First-principles data

Ti2PdIn (#11) was studied in DFT (r2SCAN), where its volume equals 17.3 Å³/atom. Within DFT (r2SCAN), NiIr2Se4 (#227) is found to have a volume of 19.0 Å³/atom. Within DFT (r2SCAN), La2Ga5Al (#38) is found to have a volume of 21.7 Å³/atom. Ac2O2(SO4) (#15) was studied in DFT (r2SCAN), where its volume equals 15.1 Å³/atom. BaAu2Zn4 (#62) was studied in DFT (r2SCAN), where its volume equals 20.6 Å³/atom. SrSnSb (#63) was studied in r²SCAN+rVV10, where its volume equals 34.0 Å³/atom. Within r²SCAN+U, Tl2CuCo3F12 (#1) is found to have a volume of 15.3 Å³/atom. EuAt2 (#164) was studied in r²SCAN+rVV10, where its volume equals 46.2 Å³/atom. Within r²SCAN+rVV10, La6As3SeS2 (#12) is found to have a volume of 27.8 Å³/atom. Within r²SCAN+U+rVV10, K2MnCl4 (#14) is found to have a volume of 28.4 Å³/atom. As measured, RbSnF3 (P21/c) has a volume of 20.64 Å³/atom (296 K, diffraction). Within DFT (r2SCAN), RbSnF3 (#14) is found to have a volume of 20.5 Å³/atom. Within DFT (r2SCAN), La3CoSi3 (#12) is found to have a volume of 23.4 Å³/atom. Within DFT (r2SCAN), Ta2NiP (P21/m) is found to have a volume of 14.2 Å³/atom. Within r²SCAN+rVV10, NaCuMnTe2 (#156) is found to have a volume of 24.9 Å³/atom. V6CrRu (Pm-3) was studied in DFT (r2SCAN), where its volume equals 13.2 Å³/atom. Within DFT (r2SCAN), Ni5Pt7 (#6) is found to have a volume of 13.7 Å³/atom.